Calculated properties

According to PET-OMat-S (machine-learned potential), AsGa$_2$AlN$_4$ (space group P$\bar{4}$2m, No. 111) (remark: without LO-TO splitting) has a highest optical phonon frequency at Γ of 619 cm^-1.

At the PET-OMat-S (machine-learned potential) level, β-Si$_3$N$_4$ shows a shear modulus (VRH average) of 117.8 GPa, a Hill Young's modulus E$_H$ of 302.1 GPa, a single-crystal elastic constant C11 of 399.9 GPa, a single-crystal elastic constant C12 of 174.9 GPa, a single-crystal elastic constant C13 of 106.3 GPa and a single-crystal elastic constant C33 of 507.1 GPa. In the lab, it shows a shear modulus of 120 GPa (β, ceramic, sintered with 2 wt% Al2O3 and 6 wt% Y2O3, over 99.5% dense), a Young's modulus of 304 GPa (β, ceramic, sintered), a C11 of 433 GPa (β, single crystal), a C12 of 195 GPa (single crystal, Brillouin scattering), a C13 of 127 GPa (β, single crystal) and a C33 of 574 GPa (β, single crystal).

At the rev-vdW-DF2 level, hexagonal BN (+3% uniaxial strain along [1-100], other dimensions held) shows an E(ε) − E(0) of 20.97 meV/atom and an applied uniaxial stress (σ > 0 for tension) of 24.47 GPa.

At the r2SCAN+rVV10 level, LaPbAlNbO6 (space group P42/mmc) shows an average volume per atom of 12.1 Å^3/atom.

At the rev-vdW-DF2 level, Cd$_2$Sb$_2$O$_5$ (space group P$\bar{3}$m1, No. 164) shows a lattice parameter a of 3.461 Å, a cell parameter along the c axis of 12.79 Å, a D$_{calc}$ of 6.861 g/cc and an average nearest-neighbor distance of 2.306 Å.

According to MACE-MPA-0+D3(BJ) (machine-learned potential), ScIn$_2$GaO$_6$ (space group R3, No. 146) has a single-crystal elastic constant C44 of 67.76 GPa, a ν (Hill average) of 0.317, an isotropic aggregate V$_P$ of 6.501 km s⁻¹, a transverse sound velocity v$_t$ of the polycrystalline aggregate of 3.365 km s⁻¹ and a Θ$_D$ (elastic) of 491.9 K.

At the PET-MAD-S 1.6 (machine-learned potential) level, Pb$_2$SnCd$_2$Se$_5$ (space group R3m, No. 160) shows a B$_0$ of 55 GPa.

At the r2SCAN level, zincblende HgSe shows a shear modulus (VRH average) of 13.62 GPa, a Hill Young's modulus E$_H$ of 37.46 GPa, a single-crystal elastic constant C11 of 59.46 GPa, a single-crystal elastic constant C12 of 45.47 GPa, a single-crystal elastic constant C44 of 21.23 GPa and a ν (Hill average) of 0.376. Measurements on it find a shear modulus of 14.8 GPa (isotropic average of measured elastic constants), a C11 of 59.5 GPa (single crystal, 298 K), a C12 of 43.1 GPa (single crystal, 298 K), a C44 of 23 GPa (single crystal) and a Poisson's ratio of 0.361 (isotropic average of measured elastic constants).

At the r2SCAN+rVV10 level, ordered In$_{0.5}$Ga$_{0.5}$Se (space group P$\bar{3}$m1, No. 164) shows an average volume per atom of 27.0 Å^3/atom.

At the PET-OMAD-S (machine-learned potential) level, In$_3$PAs$_2$ (space group Imm2, No. 44) shows a shear modulus (VRH average) of 27.24 GPa, a Hill Young's modulus E$_H$ of 70.35 GPa, a ν (Hill average) of 0.291, a Vickers hardness (empirical model) of 4.113 GPa, an isotropic aggregate V$_P$ of 4.165 km s⁻¹ and a transverse sound velocity v$_t$ of the polycrystalline aggregate of 2.260 km s⁻¹.

According to LDA+SOC, Cd (space group I4/mmm, No. 139) has a density of electronic states g(E) within roughly 0.2 eV on either side of the Fermi level of 0.299 states/eV per atom and a Fermi-surface average of v$_F$ of 14.30 10⁵ m/s.

According to EAM (force field), FePtPd2Ni4 (space group Pmm2) has an average volume per atom of 12.4 Å^3/atom.

At the PBE level, Ge$_5$C$_3$ (space group Pmm2, No. 25) shows a density of electronic states g(E) within roughly 0.2 eV on either side of the Fermi level of 0.108 states/eV per atom.

According to LDA, TiTa$_2$Si$_6$ (space group C222, No. 21) has a density of electronic states g(E) within roughly 0.2 eV on either side of the Fermi level of 0.233 states/eV per atom.

According to PET-OMat-S (machine-learned potential), Pt$_3$NiSi$_4$ (space group Pm, No. 6) (+3% biaxial strain in the (001) plane) has an average volume per atom of 15.0 Å^3/atom.

According to PBE, MnP-type NiSi (+2% biaxial strain in the (001) plane) has an average volume per atom of 12.5 Å^3/atom. When unstrained NiSi (Pnma) is measured, the volume is 12.10 Å³/atom (diffraction).